Computed values

With PET-OMAD-S (machine-learned potential), we obtain for SnGe [Imm2] (+1.2% uniaxial strain along [010]) an E_strain of 0.842 meV per atom and a σ (uniaxial, tension positive) of 0.770 GPa. With PBEsol, we obtain for GaAlN2 [P3m1, trigonal] (remark: without LO-TO splitting) an ω_max(Γ) of 699 cm-1. With PBEsol, we obtain for LaYCo2O6 [P-3m1] (remark: not the ground state) a volumetric mass density of 5.735 g cm⁻³, an average distance from each atom to its closest neighbor of 1.956 Å, a cell length a of 3.717 Å, a c-axis lattice parameter of 10.69 Å and a Co-site bond length averaged over the 2 nearest neighbours of 1.774 Å. With PBE+D3(BJ), we obtain for sulfur [Pm-3m, cubic] a bulk modulus K of 93 GPa. Measurements on S (orthorhombic, Fddd) find a bulk modulus of 7.7 GPa. Calculations on cobalt(II) oxide [R-3m, rhombohedral] with LDA yield a DOS within ~0.4 eV of E_F of 0.891 states/eV per atom and a largest atomic spin magnetic moment of 2.201 μB. In experiments on CoO (NaCl type, Fm-3m), the ordered moment is 3.8 μB (for Co, extrapolated to 0 K). Calculations on Li2TiWO6 [R3, rhombohedral] with PET-OMat-S (machine-learned potential) yield a volume of 11 Å3/atom. With PET-MAD-S 1.6+D3(BJ) (machine-learned potential), we obtain for BiScSeTe2 [R3m] an elastic constant C44 of 23.80 GPa. Calculations on MoGeO4 [Cmmm, orthorhombic] with SevenNet-0 (machine-learned potential) (remark: doubtful: it relaxed to a cell whose proportions differ from the given one's by over 8%) yield a bulk modulus K of 204 GPa. With rSCAN, we obtain for WMoSe3Te [P3m1] a calculated smallest valence-to-conduction band gap at the same k-point of 0.981 eV. Calculations on tin [P63/mmc, hexagonal] with PET-OMat-S (machine-learned potential) yield a volume of 37 Å3/atom. When Sn (I41/amd) is measured, the volume is 27.06 Å³/atom (298 K, diffraction). Calculations on Sn5SSe5Te4 [P3m1, trigonal] with PBE+D3(BJ) yield a volumetric mass density of 6.293 g cm⁻³, an average distance from each atom to its closest neighbor of 2.790 Å, a cell length a of 3.901 Å, a c-axis lattice parameter of 30.65 Å and a Sn-site bond length averaged over the 6 nearest neighbours of 2.818 Å. With MACE-MPA-0 (machine-learned potential), we obtain for Si2CGe [P-4m2, tetragonal] (remark: doubtful: it relaxed to a cell whose proportions differ from the given one's by over 8%) an enthalpy of formation of 0.2 eV per atom. Calculations on Zn3S2Se [P3m1, trigonal] with HSE06 yield a calculated smallest valence-to-conduction band gap at the same k-point of 2.777 eV. With rev-vdW-DF2+U, we obtain for Hf2TiN2O [I4/mmm, tetragonal] a DOS within ~0.2 eV of E_F of 0.469 states/eV per atom. Calculations on titanium [Fm-3m, cubic] with revTPSS yield an elastic constant C44 of 66.46 GPa, a Voigt-Reuss-Hill Poisson ratio ν_VRH of 0.338, a longitudinal wave velocity of the polycrystalline aggregate of 6.074 km s⁻¹, a polycrystalline shear wave velocity of 3.002 km s⁻¹ and a Debye temperature Θ_D from the average sound velocity of 390.8 K. In the lab, Ti (P63/mmc) shows a Poisson's ratio of 0.32 (298 K), a longitudinal speed of sound of 6.1 km/s (isotropic) and a transverse speed of sound of 3.19 km/s (polycrystal). In the lab, Ti (phase not stated) shows a Debye temperature of 420 K (mostly from low-temperature calorimetry). With PBEsol, we obtain for Mg2SnSiO6 [Cm, monoclinic] a calculated smallest valence-to-conduction band gap at the same k-point of 2.270 eV. With LDA, we obtain for MnSe [F-43m] (spins alternating (111) planes) a volumetric mass density of 5.123 g cm⁻³ and an average distance from each atom to its closest neighbor of 2.347 Å. Measurements on MnSe (cubic, Fm-3m) find a density of 5.59 g/cm³ (288 K). With r²SCAN, we obtain for MgAl2HfO6 [P4/mmm, tetragonal] a volume of 9 Å3/atom. Calculations on TlLi3H8N4 [I-4] with vdW-DF-C09 (remark: doubtful: it includes the strain energy of another functional's geometry) yield an enthalpy of formation of -0.5 eV per atom. With r2SCAN+D4, we obtain for silicon carbide [Pmma, orthorhombic] (at 4 GPa) a DOS within ~0.2 eV of E_F of 0.176 states/eV per atom and a mean Fermi speed of 8.991 10⁵ m/s. Calculations on SrCaMn2Bi4 [P4mm, tetragonal] with LDA (remark: not the ground state; doubtful) yield a DOS within ~0.2 eV of E_F of 0.675 states/eV per atom. With PET-MAD-S 1.6 (machine-learned potential), we obtain for TlGaPAs [Pmm2, orthorhombic] (+2% uniaxial strain along [001]) a wavenumber of the lowest-lying optical phonon at the Brillouin zone centre (negative if imaginary) of 52.14 cm-1. With LDA, we obtain for CdMnSeTe [R3m, rhombohedral] (-1% uniaxial strain along [0001]) (remark: not the ground state) a harmonic average of the effective mass of holes over crystal directions of 0.144 m_0, a largest atomic spin magnetic moment of 4.711 μB, an E_strain of 0.458 meV per atom and a σ (uniaxial, tension positive) of -0.518 GPa. Calculations on VCoSi [P-62m, hexagonal] with PET-OMat-S (machine-learned potential) yield a wavenumber of the lowest-lying optical phonon at the Brillouin zone centre (negative if imaginary) of 107.1 cm-1. Calculations on Pb2FeNbO6 [P4/mmm] (-2.4% biaxial strain in the (001) plane) with CHGNet 0.3.0 (machine-learned potential) (remark: not the ground state) yield a volume of 13 Å3/atom. Calculations on silica [C2/c, monoclinic] (-4.5% uniaxial strain along [010], other dimensions held) with GLLB-SC yield a CBM effective mass of 0.58 m_0. Experimentally, SiO2 (amorphous) has an electron mass of 0.5 m_e (film, tunnelling effective mass, thermally grown thin oxide, Fowler-Nordheim tunnelling). With r²SCAN, we obtain for rutile-type zirconium dioxide [P42/mnm, tetragonal] (+2.4% biaxial strain in the (100) plane) an E_strain of 13.22 meV per atom and a mean in-plane normal stress in the tension-positive convention of 6.920 GPa. With PET-OMat-S (machine-learned potential), we obtain for TaTiC [P3m1, trigonal] an elastic constant C44 of 54.07 GPa, a Voigt-Reuss-Hill Poisson ratio ν_VRH of 0.303, a longitudinal wave velocity of the polycrystalline aggregate of 5.478 km s⁻¹, a polycrystalline shear wave velocity of 2.912 km s⁻¹ and a Debye temperature Θ_D from the average sound velocity of 406.4 K. With HSE06@PBE, we obtain for KLiBi2O6 [R3, rhombohedral] a calculated smallest valence-to-conduction band gap at the same k-point of 0.964 eV. With PBE, we obtain for TlFeO3 [R-3c, rhombohedral] (spins alternating (0001) planes) a largest atomic spin magnetic moment of 3.767 μB. With PET-MAD-S 1.6+D3(BJ) (machine-learned potential), we obtain for InTe [P63/mmc] a volume of 35 Å3/atom. When InTe (Fm-3m) is measured, the volume is 29.22 Å³/atom (diffraction). Calculations on yttrium tantalate [P-4m2, tetragonal] with PW91 yield a volume of 12 Å3/atom. In experiments on YTaO4 (P2/c), the volume is 12.22 Å³/atom (diffraction).